Simulation summary

Sn6Cu6Pb3Sr3Ba6Sb2S32 in R3
functional: DFT-HSE06
formation energy: -1.04 eV per atom

In2MoS2 in P63/mmc
functional: rVV10
formation energy: -0.48 eV per atom

AlSiTe in R-3m
functional: HSE06 with spin-orbit coupling
excess of the least direct gap over the band gap by HSE06 with spin-orbit coupling: 0.42 eV
narrowing of HSE06's band gap by spin-orbit coupling: 0.06 eV

NbRbS2 in P6_3/mmc
functional: r2SCAN+rVV10
shear modulus: 50 GPa
Young's modulus: 124 GPa

Pd2Mg3La(10-10) in P6/mmm
functional: DFT-r2SCAN
surface energy: 0.90 J/m²

Ti3MnPb4O12 in I4mm
functional: DFT-HSE06
theoretical band gap with spin-orbit coupling: 2.19 eV

ordered Zr0.5Ti0.5O2 in P2_1
functional: DFT-HSE06
theoretical least direct gap: 4.18 eV
experimental value: Zr0.5Ti0.5O2 (alloy, Pbcn): band gap = 3.65 eV (diffuse reflectance at room temperature)

SnZr3O in Cmcm
functional: the Boltzmann equation for a metal (on r2SCAN's electron-phonon coupling, with PBEsol's spin-orbit correction)
mean free path of electrons at 300 K in r2SCAN, with any correction for spin-orbit coupling: 2.8 nm
phonon-limited resistivity at 300 K: 76.80 μΩ cm
resistivity at 300 K of a square wire 8 nm wide in r2SCAN, with any correction for spin-orbit coupling: 78.1 μΩ cm
Drude lifetime of the electrons at 300 K in r2SCAN, with any correction for spin-orbit coupling: 6.7 fs
ratio of the highest to the lowest resistivity by direction in r2SCAN, with any correction for spin-orbit coupling: 1.98
phonon-limited resistivity at 300 K along the best direction in r2SCAN, with any correction for spin-orbit coupling: 63.99 μΩ cm

Sn3SbTe2(01-12) in P-3m1
functional: r2SCAN+rVV10
work function: 4.55 eV

SrV3O9 in C2221
functional: DFT-HSE06
theoretical least direct gap: 1.57 eV
theoretical band gap with spin-orbit coupling: 1.54 eV

Tl2Sb2O(AsO4)2 in P21/c
functional: DFT-r2SCAN
theoretical band gap: 3.23 eV

Al3Y6LiSe14 in P3
functional: GLLB-SC
theoretical band gap in GLLB-SC: 3.50 eV